Simulation summary

- CsCuBr2I [I4/mmm]: B1WC (remark: doubtful) calculated lowest direct band-gap energy E$_{dir}$ 0.826 eV
- Ba2Au2Te2Se [C2/m]: sX-LDA calculated lowest direct band-gap energy E$_{dir}$ 1.234 eV
- rhombohedral Bi$_{2}$O$_{8}$Sr$_{3}$ [R-3m], at the lattice parameters of Sr$_{3}$V$_{2}$O$_{8}$: evGW0@PBEsol calculated lowest direct band-gap energy E$_{dir}$ 3.315 eV
- tetragonal FLuS [P4/nmm]: AM05 calculated lowest direct band-gap energy E$_{dir}$ 1.277 eV
- trigonal Cs$_{2}$O$_{3}$Te [P321]: HSE06 hybrid DFT calculated lowest direct band-gap energy E$_{dir}$ 4.854 eV
- rhombohedral AgF$_{7}$In$_{2}$ [R-3m], [0001] axis strained uniaxially by -2.25%: LMBJ calculated lowest direct band-gap energy E$_{dir}$ 3.076 eV
- tetragonal As$_{2}$GePb [I-42d]: LAK (remark: doubtful: it relaxed to a cell whose proportions differ from the given one's by over 8%) calculated lowest direct band-gap energy E$_{dir}$ 0.380 eV
- orthorhombic OPtS$_{2}$Sr [Cmcm]: GGA-PBEsol (remark: doubtful: the gap is so narrow that the bands may be crossed or inverted) calculated lowest direct band-gap energy E$_{dir}$ 0.537 eV
- monoclinic Br$_{4}$KSb [C2/m]: HSE06+D3(BJ) calculated lowest direct band-gap energy E$_{dir}$ 2.520 eV, m$_{h}$* (harmonic average over directions) 0.812 m₀
- hexagonal CaINSr [P-6m2]: HSE06 hybrid DFT calculated lowest direct band-gap energy E$_{dir}$ 3.196 eV, G$_{H}$ 29.59 GPa, aggregate Young's modulus Y (VRH) 73.97 GPa, ΔE relative to R-3m -1.32 meV atom⁻¹, Poisson's ratio ν$_{H}$ in the Hill approximation 0.250, longitudinal sound speed in the polycrystalline material 4.447 km s⁻¹
- stannite CdCu$_{2}$SiTe$_{4}$: TPSS calculated lowest direct band-gap energy E$_{dir}$ 0.544 eV
- tetragonal Ca$_{4}$O$_{5}$Zn [I4], (001)-plane biaxial strain: +0.5%: HSE06 hybrid DFT calculated lowest direct band-gap energy E$_{dir}$ 4.780 eV, E(ε) − E(0) 0.418 meV atom⁻¹, avg. in-plane stress (+ = tension) 1.246 GPa
- α-SnSe [Pnma]: vdW-DF-C09 calculated lowest direct band-gap energy E$_{dir}$ 0.952 eV; vs observed: smallest direct gap = 1.07 eV (orthorhombic (GeS-type, Pnma), single crystal, 20 K, photoreflectance)
- La2ZnPtO6 [C2/m]: r2SCAN meta-GGA calculated lowest direct band-gap energy E$_{dir}$ 2.051 eV
- Mg3Sn2ZnO6 [P4mm]: r2SCAN meta-GGA calculated lowest direct band-gap energy E$_{dir}$ 2.335 eV
- rhombohedral I$_{6}$PtSr [R-3m]: DD-RSH-CAM calculated lowest direct band-gap energy E$_{dir}$ 0.940 eV
- Zn2HgS2Te [I-4m2], at 6 GPa: DD-r2SCANH calculated lowest direct band-gap energy E$_{dir}$ 1.578 eV
- In4SiO8 [C2/m], at 4 GPa: r2SCAN meta-GGA calculated lowest direct band-gap energy E$_{dir}$ 2.102 eV
- trigonal MgO$_{3}$Zn$_{2}$ [P3m1]: HSE06 hybrid DFT calculated lowest direct band-gap energy E$_{dir}$ 2.965 eV; vs observed: MgO3Zn2 (alloy, P63mc): band gap = 3.99 eV (film, optical transmission)
- LiPbBr3 [Pm-3m]: GGA-PBEsol calculated lowest direct band-gap energy E$_{dir}$ 1.389 eV
- AlPSSe3 [P1]: HISS+SOC calculated lowest direct band-gap energy E$_{dir}$ 3.238 eV
- triclinic Ge$_{6}$S$_{2}$Se$_{3}$Te [P1], (001)-plane biaxial strain: -1%: HSE06 hybrid DFT calculated lowest direct band-gap energy E$_{dir}$ 0.348 eV
- trigonal Al$_{2}$HfMgO$_{6}$ [P-3m1]: HSE06+D3(BJ) calculated lowest direct band-gap energy E$_{dir}$ 3.749 eV, optical transition energy (median) 12.53 eV
- BaSrCd4O6 [C2/m], on the lattice of BaSrCa4O6: GGA-PBEsol calculated lowest direct band-gap energy E$_{dir}$ 0.773 eV